Simulation summary

Formula; Symmetry; Case; Theory; Remark; Result; measured
Zr6Fe7; R-3m; (10-11) surface, 4.2 Å film; DFT (PBEsol); -; net spin moment 0.8 Bohr magnetons per atom; -
UO2F2; R-3m; atomically thin sheet, 2L; rVV10+SOC; -; calculated Eg (direct) 1.744 eV; -
Au2Cu4Sn3Bi3; P3m1; Pt substituting for Au (next to 6 Bi and 2 Cu), 1 in 6; HSE06 hybrid DFT; -; mean density of states in a window of roughly ±0.4 eV centred on EF 0.370 states/eV per atom; -
Co2Al3; R-3m; (10-11) surface, 9.4 Å film; DFT (PBEsol); -; E_vac − EF 4.4 eV; -
SrLaCuSe3 (0 1 0); P21/m; 8.2 Å slab; HISS+SOC; doubtful: it includes the strain energy of another functional's geometry; surface formation energy 0.7 J/m²; -
ordered HgS0.6Se0.4; C2; -; DFT (PBEsol); -; enthalpy of formation -0.2 eV per atom; -
TiCoSi; P-62m; -; HISS; -; mean density of states in a window of roughly ±0.4 eV centred on EF 0.290 states/eV per atom; -
Ag5Cu (11-20); P-3m1; 8.5 Å slab; optPBE-vdW; doubtful: it includes the strain energy of another functional's geometry; surface formation energy 1.0 J/m²; -
YCoSb2 (1 0 0); P4/nmm; 8.5 Å slab; HSE06 hybrid DFT; doubtful: it includes the strain energy of another functional's geometry; surface formation energy 0.9 J/m²; -
BaCaZnS3; Cmcm; point defect Hg(Zn), substituted fraction x = 1/6; HSE06 hybrid DFT; -; "calculated widest band gap in the vicinity of the Fermi level 3.116 eV; calculated electronic gap between occupied and empty levels 3.116 eV"; -
Sc2MnRh3; P-3m1; -; DFT (PBEsol); without LO-TO splitting; ω_max(Γ) 263 cm^-1; -
Cd2HgZn3Se6; Cm; point defect Hg(Cd)[0] (site 1 of 2), 36-atom simulation cell; HSE06 hybrid DFT; -; "calculated widest band gap in the vicinity of the Fermi level 1.344 eV; calculated electronic gap between occupied and empty levels 1.344 eV"; -
Zn3CdHg2S6; P1; -; DFT (PBEsol); -; K0 69 GPa; -
ordered Rb0.75K0.25InSbH; R3m; -; PET-OMat-S (machine-learned potential); -; enthalpy of formation -0.3 eV per atom; -
ordered Hf0.5Zr0.5SnS4; I-4m2; -; r²SCAN+D3(BJ)-ATM; -; enthalpy of formation -1.0 eV per atom; -
PtNi2Ge4; R-3m; (10-11) surface, 9.8 Å film; r²SCAN-L; -; E_vac − EF 4.7 eV; -
B2 RuAl; Pm-3m; point defect Pt(Al), substituted fraction x = 1/16; PBEsol+DMFT; -; "largest paramagnetic-state d-shell local moment at long times 0.128 μ_B; maximum instantaneous local moment of a d shell 1.434 μ_B"; -
La2CoCuO6 (11-20); R-3; 10.9 Å slab; BEEF-vdW; -; E_vac − EF 5.6 eV; -
zincblende BN; -; point defect F(i)[0], 54-atom cell, B-rich growth conditions; DFT (PBEsol); -; E_form 9.8 eV; -
Cu6TaVTe8; P-4m2; point defect Ta(Te)[0] (next to 3 Cu and 1 Ta), 32-atom simulation cell; LDA+U; -; "M_tot per cell 1.002 μ_B; maximum local spin moment 0.456 μ_B"; -
La2HfO5; Cmcm; point defect V(Hf)[0], 48-atom simulation cell; r²SCAN+D3(BJ); -; "M_tot per cell 4 μ_B; maximum local spin moment 0.829 μ_B"; -
La4NiPt3Sn2; Cm; -; DFT (PBEsol); -; volume 24 Å³/atom; -
CuInSTe; Cc; -; GW (G₀W₀@r²SCAN); -; calculated Eg (direct) 0.748 eV; -
FeCo2Al8; Immm; -; DFT (PBEsol); not the ground state; volume 13 Å³/atom; -
LaZnAsN (11-20); R3m; 5.9 Å slab; r²SCAN+SOC; -; E_vac − EF 3.9 eV; -
Zr2PtPd5; Pbam; point defect V(Zr)[0], 32-atom simulation cell; r2SCAN meta-GGA; -; mean density of states in a window of roughly ±0.4 eV centred on EF 0.426 states/eV per atom; -
Ag5Ga4 (1 1 0); I4/mmm; 14.0 Å slab; MS1; -; calculated band gap Eg 0.0 eV; -
BaPb2F5I (1 0 0); P4/nmm; 9.0 Å slab; HSE06 hybrid DFT; -; calculated band gap Eg 3.8 eV; -
β-TaNO; P21/c; Hf substituting for Ta, 1 in 8; DFT (PBEsol); -; "calculated widest band gap in the vicinity of the Fermi level 1.913 eV; calculated electronic gap between occupied and empty levels 0.000 eV"; undoped TaNO (P21/c): band gap = 2.4 eV (powder, diffuse reflectance)
In5Ga3P6Sb2; Fmm2; neutral In vacancy (next to 4 P), 32-atom cell; DFT (PBEsol); doubtful; "M_tot per cell 0.248 μ_B; maximum local spin moment 0.018 μ_B"; -
Zr3C2O; C2/m; -; HSE06 hybrid DFT; -; calculated band gap Eg 0.0 eV; -
CrN2 (11-20); P-6m2; 5.4 Å slab; r²SCAN+rVV10; doubtful; maximum local spin moment 2.533 μ_B; -